r2SCAN meta-GGA predicts that a neutral Tc vacancy in Tc2MnBe16 [R3m] (site 3a at 0 0 0.33, Tc-rich) has an unrelaxed defect formation energy of 3.19 eV and a ΔM_tot of 0.8 Bohr magnetons. r2SCAN with HSE06 band edges gives the v_O defect in sillenite-type bismuth silicon oxide (8c site (0.41, 0.41, 0.41), most favorable growth conditions for this defect) a formation energy at the VBM for charge state +2 of -3.27 eV and a formation energy at the VBM for charge state 0 of 3.28 eV. r2SCAN meta-GGA predicts that the (001) Fe2MoV5 surface [I4/mmm, No. 139] (terminated by 4 V, with VMoFe2 beneath) has an electron work function of 3.62 eV. r2SCAN+rVV10 gives the (041) tantalum nickel sulfide surface [Cmcm, No. 63] (terminated by S (out of 3 S), with S (out of TaS), a half-occupied layer of Ta, Ni, S, Ta (out of TaS), 3 S, 2 S (out of 3 S) and TaS beneath) a mean in-plane tensile surface stress of 0.2 N/m. r2SCAN meta-GGA gives the (001) surface of La2ZrS5 [Pnma] (ending in 3 S over S, Zr, La2S, La2S, Zr, S, 3 S and 2 S) a surface energy γ of 0.56 J/m^2. HSE06 hybrid DFT gives the Sn_In defect in strontium indium sulfide [Fddd, No. 70] (Wyck. 32h, x/a = 0.12, y/b = 0.25, z/c = 0.49) (remark: further charges may be stable) a (-/+) thermodynamic transition level above the valence band edge of 2.53 eV and a (-/+) thermodynamic transition level below the conduction band edge of 0.69 eV. r2SCAN+rVV10 gives the neutral v_Fe defect in beta-iron(II) selenide [P4/nmm, No. 129] (Fe-rich chemical potentials) a formation enthalpy of 0.43 eV. r2SCAN meta-GGA gives the (100) In5S8 surface [F-43m, No. 216] (terminated by 2 S, with In2S2 beneath) a mean in-plane tensile surface stress of 0.6 N/m. r2SCAN+rVV10 predicts that the (0001) surface of Sb2Se [P-3m1] (ending in Sb over Sb and Se) has a shift of the outer Sb atoms toward the vacuum, relative to the slab midplane of 0.06 Å. r2SCAN with HSE06 band edges predicts that the v_C defect in cubic diamond (carbon) has a number of unpaired electrons in the +2 charge state of 0.00, a number of unpaired electrons in the +1 charge state of 1, a number of unpaired electrons in the 0 charge state of 2, a number of unpaired electrons in the -1 charge state of 3 and a number of unpaired electrons in the -2 charge state of 2. r2SCAN meta-GGA predicts that the (010) lanthanum zirconate surface [Cmc2_1, No. 36] (LaO-terminated, with O beneath, from the bulk band edges) has an IP of 6.50 eV. HSE06 hybrid DFT predicts that the Fe_i defect in dysprosia [Ia-3, No. 206] (remark: 4f levels left out) has a (-/0) thermodynamic transition level above the valence band edge of 5.22 eV and a (-/0) thermodynamic transition level below the conduction band edge of 0.27 eV. r2SCAN with HSE06 band edges predicts that F on O's site in CaTe3O8 [C2/c] (site 8f at 0.1 0.24 0.12) has a ZPL energy for hole capture by the -1 charge state of 1.87 eV, a lattice relaxation energy for hole capture by the -1 charge state of 1.04 eV, a mean energy of the phonons coupled to hole capture by a centre of charge -1 of 54 meV, a lower-bound estimate of the Huang–Rhys parameter S for hole trapping in charge state -1 of 19.3, a ΔEb (classical, nonradiative hole capture, q = -1) of 0.16 eV and a PL peak position for radiative hole capture by the -1 charge state of 0.83 eV. r2SCAN+rVV10 with HSE06 band edges gives the Ga_Cu defect in Ga3Cu3Te4Se2 [C2, No. 5] (4c site (0.04, 0, 0.29)) (remark: further charges may be stable) a (0/2+) thermodynamic transition level above the valence band edge of 0.72 eV and a (0/2+) thermodynamic transition level below the conduction band edge of 0.59 eV. r2SCAN+rVV10 gives Ti2Te3Se [Pm, No. 6] a calculated monolayer energy gap of 0.00 eV. r2SCAN with HSE06 band edges predicts that the Ag_Na defect in PtNa2H6 [Fm-3m, No. 225] has an E_ZPL (electron capture, initial charge +1) of 3.37 eV, a lattice reorganization energy λ (e⁻ capture, initial q = +1) of 2.40 eV, a mean energy of the phonons coupled to electron capture by a center of charge +1 of 62 meV and a classical barrier height Eb for radiationless electron capture at defect charge +1 of 0.10 eV. r2SCAN meta-GGA predicts that the (114) AlZn2Ni5 surface [I4/mmm, No. 139] (AlZn2Ni5-terminated, with AlZn2Ni5 beneath) has a mean in-plane tensile surface stress of 3.3 N/m. r2SCAN+U+rVV10 predicts that the (11-1) CoPO3F·3H2O surface [P-1, No. 2] (terminated by 2 H, with a half-occupied layer of O, a half-occupied layer of O and PO2FH2 beneath) has a shift of the outer H atoms toward the vacuum, relative to the slab midplane of 0.17 Å. r2SCAN+rVV10 with HSE06 band edges gives the Y_Sr defect in B1 strontium selenide (remark: further charges may be stable) a (0/+) thermodynamic transition level above the valence band edge of 3.00 eV and a (0/+) thermodynamic transition level below the conduction band edge of 0.06 eV. HSE06 hybrid DFT predicts that O on N's site next to interstitial N in wurtzite AlN [P63mc] has a magnetic moment (q = 0) of 0 Bohr magnetons. r2SCAN meta-GGA predicts that the (100) CoTaB2 surface [Pnma, No. 62] (Co-terminated, with Ta beneath) has a mean in-plane tensile surface stress of 4.8 N/m. HSE06 hybrid DFT gives the (11-1) VGa2ZnO6 surface [C2/c, No. 15] (ZnO-terminated, with Ga beneath, from the bulk band edges) a CBM depth below vacuum of 4.43 eV. r2SCAN meta-GGA gives the (010) Ba2F5 surface [Ibam, No. 72] (F-terminated, with Ba beneath) a surface energy γ of 0.37 J/m^2. r2SCAN meta-GGA gives a random alloy of ScSe0.733As0.267 [Fm-3m] a volume per atom of 20.4 Å^3/atom. r2SCAN with HSE06 band edges predicts that the v_Ta defect in wolframite-type scandium tantalate [P2/c, No. 13] (remark: further charges may be stable) has a (-/0) thermodynamic transition level above the valence band edge of 2.16 eV, a (-/0) thermodynamic transition level below the conduction band edge of 3.64 eV, a (2-/-) thermodynamic transition level above the valence band edge of 2.41 eV, a (2-/-) thermodynamic transition level below the conduction band edge of 3.39 eV, a (5-/2-) thermodynamic transition level above the valence band edge of 2.58 eV and a (5-/2-) thermodynamic transition level below the conduction band edge of 3.22 eV. r2SCAN with HSE06 band edges predicts that the v_Si defect in LaSiBO5 [P3_1, No. 144] (at the defect's most favorable μ limit) has a formation energy (EF = Eg/2) of 1.64 eV. HSE06 hybrid DFT predicts that the (100) α-tin monoselenide surface [Pnma, No. 62] (Sn-terminated, with Se beneath, from the bulk band edges) has a CBM depth below vacuum of 3.65 eV. In experiments on it, the electron affinity is 4.03 eV (orthorhombic (GeS-type, Pnma), (100) face, photoemission plus optical absorption). r2SCAN meta-GGA predicts that N_i diffusion in tungsten diselenide [P6_3/mmc, No. 194] (bulk 2H, q = 0, unpaired electrons: 1) has a 2D migration barrier in the (0 0 1) plane of 2.17 eV and an upper limit of the migration energy for three-dimensional diffusion of 3.37 eV. r2SCAN meta-GGA gives the (210) Ir4Sc5Si10 surface [P4/mbm, No. 127] (terminated by a half-occupied layer of Si, with ScIr (out of ScIr2), Si, ScSi, ScSi, a half-occupied layer of Si and Si beneath and, on the other side, terminated by a half-occupied layer of Si, with Ir (out of ScIr2), Si, ScSi, ScSi, a half-occupied layer of Si and Si beneath) an average surface energy of 1.76 J/m^2 and an azimuthally averaged mean surface stress (tensile > 0) of 1.4 N/m. r2SCAN+rVV10 with HSE06 band edges gives interstitial Te in CdTe [P6422] a (0/2+) thermodynamic transition level above the valence band edge of 0.09 eV and a (0/2+) thermodynamic transition level below the conduction band edge of 0.83 eV. HSE06 hybrid DFT predicts that the (010) gadolinium pyrosilicate surface [P-1, No. 2] (terminated by O (out of 3 O), with O, 2 O (out of 3 O) and Si beneath, from the bulk band edges) has a CBM depth below vacuum of 1.89 eV. r2SCAN with HSE06 band edges gives the H_i defect in HgCuAgSiSe4 [I-4, No. 82] a (0/+) thermodynamic transition level above the valence band edge of 0.84 eV and a (0/+) thermodynamic transition level below the conduction band edge of 0.01 eV.